Calculated properties

Calculations on SbFeO3 (R3m) with PET-OMat-S (machine-learned potential) yield an elastic constant C44 of 11.82 GPa, a highest Γ-point phonon frequency of the simulation cell of 680.7 cm⁻¹, a ν_VRH of 0.366, a longitudinal sound speed in the polycrystalline material of 4.397 km s⁻¹, a transverse elastic wave velocity in the polycrystal of 2.021 km s⁻¹ and a Debye temperature from elastic constants of 282.8 K.

With SevenNet-l3i5 (machine-learned potential), we obtain for Zn2AgAuPd2 (P-6m2) an elastic constant C11 of 139.3 GPa, an elastic constant C12 of 168.9 GPa, an elastic constant C13 of 78.11 GPa, an elastic constant C33 of 173.0 GPa and an elastic constant C44 of 13.12 GPa.

Calculations on ordered Mg0.5Zn0.5O (P-6m2) (-2.25% biaxial strain in the (10-10) plane, other dimensions held) with PBE+U yield an E_strain of 11.40 meV/atom and a mean in-plane normal stress in the tension-positive convention of -7.211 GPa.

With rev-vdW-DF2, we obtain for ordered Sc0.75In0.25N (P-43m) (+1% biaxial strain in the (111) plane, other dimensions held) an electron band mass of 0.31 m_e.

Calculations on GaAl5N4As2 (P3m1) (-1.5% biaxial strain in the (0001) plane) with DFT-PBE yield a perpendicular strain ε_⊥ along the (0001) normal of 0.863 %.

Calculations on BAlP2 (R3m) with DFT-PBEsol yield a mean atomic volume of 16 A^3/atom.

With GW (G0W0 from PBE), we obtain for HfS3 (P21/m) a calculated electronic band gap of 1.9 eV. Experiment gives it a band gap of 2.45 eV (monoclinic P2_1/m, single crystal, UV-VIS absorption).

Calculations on AgIn (R-3m) with DFT-PBEsol yield a mean atomic volume of 20 A^3/atom.

With DFT (LDA), we obtain for a nanosheet of GeAs2S2Te2 (on the lattice of GeSb2S2Te2) an average nearest-neighbor distance of 2.673 Å, a thickness t measured between outermost atomic centres of 9.184 Å and an average distance from the As site to its 3 nearest neighbors of 2.582 Å.

With HSE06+D3(BJ), we obtain for chalcostibite-type CuSbSe2 (-2% biaxial strain in the (010) plane) a calculated electronic band gap of 1.2 eV. When CuSbSe2 (Pnma) is measured, the optical gap is 1.04 eV (taken as an indirect gap, at an unstated temperature, by diffuse reflectance, on a powder).

With DFT-PBEsol, we obtain for TiNaKO3 (C2/c) a mean atomic volume of 14 A^3/atom.

Calculations on FeCo3 (C2/m) (-1.2% biaxial strain in the (001) plane) with SevenNet-0 (machine-learned potential) yield a mean atomic volume of 11 A^3/atom.

With PET-MAD-S 1.6+D3(BJ) (machine-learned potential), we obtain for VAgO3 (Fd-3m) a VRH shear modulus G of 35.89 GPa, a Young's modulus E in the Hill approximation of 99.87 GPa, an elastic constant C11 of 182.5 GPa, an elastic constant C12 of 138.4 GPa, an elastic constant C44 of 49.75 GPa and a ν_VRH of 0.391.

Calculations on FeSc3Y3Sb2 (Amm2) (+2% uniaxial strain along [010], other dimensions held) with BLYP yield a near-Fermi-level density of states (DOS, window half-width ≈ 0.2 eV) of 1.134 states/eV per atom.

Calculations on Sb (Im-3m) with DFT-PBE (remark: doubtful) yield a near-Fermi-level density of states (DOS, window half-width ≈ 0.4 eV) of 0.603 states/eV per atom.

With AM05, we obtain for GeSc2Se2Te2 (I-4m2) a formation energy from the elements of -1.0 eV/atom.